First-principles data

NaLiMn2S4 (space group Pmm2), +1% biaxial strain in the (001) plane, other dimensions held by vdW-DF2 (remark: not the ground state) -> calculated band-gap energy 0.00 eV
Yb (space group Im-3m, cubic) by LDA (remark: 4f levels left out) -> calculated band-gap energy 0.00 eV [expt.: Yb (phase not stated): band gap = 0 eV (a metal, no gap)]
Ge5Si3 (space group P3m1, trigonal) by PBE (remark: doubtful: the gap is so narrow that the bands may be crossed or inverted) -> calculated band-gap energy 0.10 eV
Li2BiNbS6 (space group R-3, rhombohedral) by PBE -> calculated band-gap energy 0.00 eV
CaMgNH (space group I41md, tetragonal), -1.5% biaxial strain in the (100) plane by r2SCAN0 -> calculated band-gap energy 3.61 eV
CdZn3S4 (space group P3m1, trigonal), +1.5% biaxial strain in the (10-10) plane by r2SCAN+D4 -> calculated band-gap energy 1.97 eV [expt.: Cd0.25Zn0.75S (alloy, P63mc): band gap = 3.2 eV (film, optical absorption)]
Ga2AlN3 (space group P63mc, hexagonal) by HSE06 -> calculated band-gap energy 3.86 eV [expt.: Ga2AlN3 (alloy, P63mc): band gap = 4.09 eV (film, photoluminescence peak)]
rhombohedral perovskite GaLaO3, -1.2% biaxial strain in the (0001) plane by HSE06@PBE -> calculated band-gap energy 5.12 eV [expt.: unstrained GaLaO3 (Pnma): band gap = 4.4 eV]
Ga2Al3P3As2 (space group Cm, monoclinic), -3% biaxial strain in the (100) plane by PBE0@PBE -> calculated band-gap energy 2.40 eV
Pb3CdS4 (space group R-3m), +3% biaxial strain in the (0001) plane by PBE -> calculated band-gap energy 0.65 eV
HfSi5N8 (space group Pm), +2.4% biaxial strain in the (001) plane by HSE06@PBE -> calculated band-gap energy 4.38 eV
GeSi3C4 (space group Cm, monoclinic) by PW91 -> calculated band-gap energy 2.34 eV
BaPbZr2O6 (space group I4mm, tetragonal) by HSE06@PBE -> calculated band-gap energy 5.03 eV
tetragonal ZrO2, +2.4% uniaxial strain along [110] by HSE06 -> calculated band-gap energy 5.49 eV [expt.: unstrained ZrO2 (tetragonal, P42/nmc): band gap = 5.8 eV]
WMo (space group C2/m, monoclinic), +0.5% uniaxial strain along [010] by PBEsol -> calculated band-gap energy 0.00 eV
Ga5BAsSb5 (space group Pmm2, orthorhombic) by PBEsol -> calculated band-gap energy 0.00 eV